ZnHg3Cd2Se6 (space group P3m1) by DFT (r2SCAN) -> length of lattice vector a 4.291 Å, cell length c 21.20 Å
defect chalcopyrite Al2HgS4, Zn at the Al position (site 2 of 2), site fraction 1/16 by DFT (r2SCAN) -> length of lattice vector a 5.568 Å, cell length c 10.29 Å, average distance from the dopant site to its 4 nearest neighbors 2.312 Å, change in average atomic volume 0.098 %
Ta2Ti2C3 (space group P-1), Sc at the Ta position, site fraction 1/8 by DFT (r2SCAN) -> length of lattice vector a 3.132 Å, b-axis lattice constant 5.333 Å, cell length c 5.434 Å, average distance from the dopant site to its 5 nearest neighbors 2.263 Å, change in average atomic volume 0.883 %
Sn2IrZr6 (space group P-62m), As at the Sn position, site fraction 1/6 by DFT (r2SCAN) -> length of lattice vector a 7.938 Å, cell length c 3.576 Å, average distance from the dopant site to its 9 nearest neighbors 2.906 Å, change in average atomic volume -1.505 %
Cu4Ti3Si2 (space group P-62m) by DFT (r2SCAN) -> length of lattice vector a 6.061 Å, cell length c 3.819 Å
ordered Hf0.75Zr0.25O2 (space group Amm2) by hybrid DFT (HSE06) -> length of lattice vector a 3.580 Å, b-axis lattice constant 7.158 Å, cell length c 10.38 Å
PdSn2 (space group Fm-3m) by DFT (r2SCAN) -> length of lattice vector a 6.497 Å, ρ 8.327 g/cm3, mean nearest-neighbour distance 2.813 Å, mean nearest-neighbour (NN) distance of palladium for a coordination number of 8 2.813 Å
Al2GaYN4 (space group Pm) by hybrid DFT (HSE06) -> length of lattice vector a 5.248 Å, b-axis lattice constant 3.284 Å, cell length c 5.751 Å
Ruddlesden-Popper barium orthostannate (space group I4/mmm), C at the O position (next to 1 Sn), doped with 5% carbon by hybrid DFT (HSE06) -> length of lattice vector a 4.171 Å, cell length c 13.36 Å, avg. dopant–NN distance 2.177 Å, change in average atomic volume 1.654 %
Ba2FeTaO6 (barium iron tantalate) (space group Fm-3m), Ni at the Fe position, site fraction 1/4 by DFT (r2SCAN) (remark: not the ground state) -> length of lattice vector a 8.096 Å, change in average atomic volume -0.738 %
Bi10Te3 (space group R-3m) by r2SCAN+D3(BJ) -> length of lattice vector a 4.482 Å, cell length c 78.84 Å
InGa3N3As (space group Cm), P substituting for N (next to 3 Ga and 1 In), 1 in 12 by DFT (r2SCAN) -> length of lattice vector a 12.79 Å, b-axis lattice constant 3.573 Å, cell length c 6.063 Å, average distance from the dopant site to its 4 nearest neighbors 2.359 Å, change in average atomic volume 3.548 %
Hg5CdTe6 (space group Pm) by DFT (r2SCAN) -> length of lattice vector a 8.049 Å, b-axis lattice constant 4.655 Å, cell length c 11.39 Å
half-Heusler PdZrGe, Sc at the Zr position, site fraction 1/8 by DFT (r2SCAN) -> length of lattice vector a 6.134 Å, average distance from the dopant site to its 4 nearest neighbors 2.666 Å, change in average atomic volume 0.065 %
PtReHf2 (space group Cmmm) by DFT (r2SCAN) -> length of lattice vector a 4.704 Å, b-axis lattice constant 4.709 Å, cell length c 6.396 Å, ρ 17.30 g/cm3, mean nearest-neighbour distance 2.834 Å, mean nearest-neighbour (NN) distance of rhenium for a coordination number of 8 2.824 Å
2H-cuprous aluminate (space group P63/mmc), S at the O position, site fraction 1/16 by DFT (r2SCAN) -> length of lattice vector a 2.882 Å, cell length c 11.52 Å, average distance from the dopant site to its 4 nearest neighbors 2.159 Å, change in average atomic volume 4.636 %
Ti2Ge (space group P4/nmm) by DFT (r2SCAN) -> length of lattice vector a 3.697 Å, cell length c 7.128 Å
HgLiCsSe2 (space group I-4m2) by DFT (r2SCAN) -> length of lattice vector a 4.412 Å, cell length c 14.80 Å
GaScY (space group P4/nmm) by DFT (r2SCAN) -> length of lattice vector a 4.274 Å, cell length c 7.906 Å, ρ 4.681 g/cm3, mean nearest-neighbour distance 2.984 Å, minimum nearest-neighbour distance 2.930 Å
Ca2NiWO6 (space group P21/c), N substituting for O (site 3 of 3), 1 in 24 by hybrid DFT (HSE06) -> length of lattice vector a 5.395 Å, b-axis lattice constant 5.531 Å, cell length c 9.328 Å, average distance from the dopant site to its 2 nearest neighbors 1.858 Å, change in average atomic volume -0.819 %
In3Al4P2As5 (space group Cm) by hybrid DFT (HSE06) -> length of lattice vector a 17.88 Å, b-axis lattice constant 4.102 Å, cell length c 10.04 Å, ρ 4.326 g/cm3, mean nearest-neighbour distance 2.452 Å, conventional-cell β 112.1 deg
Co2C (dicobalt carbide) (space group Pnnm) by DFT (PBEsol) -> length of lattice vector a 4.296 Å, b-axis lattice constant 4.317 Å, cell length c 2.843 Å, ρ 8.179 g/cm3, mean nearest-neighbour distance 1.878 Å, minimum nearest-neighbour distance 1.878 Å [experimental value: a = 4.465 Å (powder, on the paper's own axes), density 7.67 g/cm³ (X-ray density)]
Na2K2SeTe (space group P4mm), As at the Te position, site fraction 1/8 by DFT (r2SCAN) -> length of lattice vector a 4.868 Å, cell length c 8.020 Å, average distance from the dopant site to its 9 nearest neighbors 3.312 Å, change in average atomic volume -0.687 %
LiTaO3 (lithium tantalate) (space group Cmcm), N at the O position (next to 2 Li and 1 Ta), site fraction 1/18 by DFT (PBEsol) -> length of lattice vector a 6.592 Å, b-axis lattice constant 7.561 Å, cell length c 5.638 Å, average distance from the dopant site to its 3 nearest neighbors 1.967 Å, change in average atomic volume 0.557 %